DFT results

BiNa₂Rb [Pmmn] | r2SCAN+rVV10 | volume: 37.2 Å3/atom
AgCaSrTe₃ [Cmcm] | r2SCAN+rVV10 | volume: 30.9 Å3/atom
Ni2S [C2/c] | r2SCAN meta-GGA | volume: 12.9 Å3/atom
C9H11NO4S [P21] | r2SCAN+rVV10 | volume: 9.4 Å3/atom
ordered Rb₀.₂₅K₀.₇₅H [Pm3̄m] | r2SCAN meta-GGA | volume: 23.9 Å3/atom
SnAlAu₄Cu₂ [R3̄m] | r2SCAN meta-GGA | volume: 16.4 Å3/atom
AgCm₃SnS₇ [P6₃] | r2SCAN meta-GGA | volume: 22.5 Å3/atom
Cu₂S [Imm2] | r2SCAN meta-GGA | volume: 15.2 Å3/atom [experimental value: Cu2S (P43212): volume 15.02 Å³/atom (diffraction)]
BiAuCa₂ [Fm3̄m] | r2SCAN+rVV10 | volume: 26.7 Å3/atom
GaPtV [Cmmm] | r2SCAN meta-GGA | volume: 14.5 Å3/atom
Ca3Ni3Si2 [Pnma] | r2SCAN meta-GGA | volume: 20.4 Å3/atom [experimental value: volume 20.84 Å³/atom (diffraction)]
Ni₁₉Y₃B₁₀ [C2/m] | r2SCAN meta-GGA | volume: 10.1 Å3/atom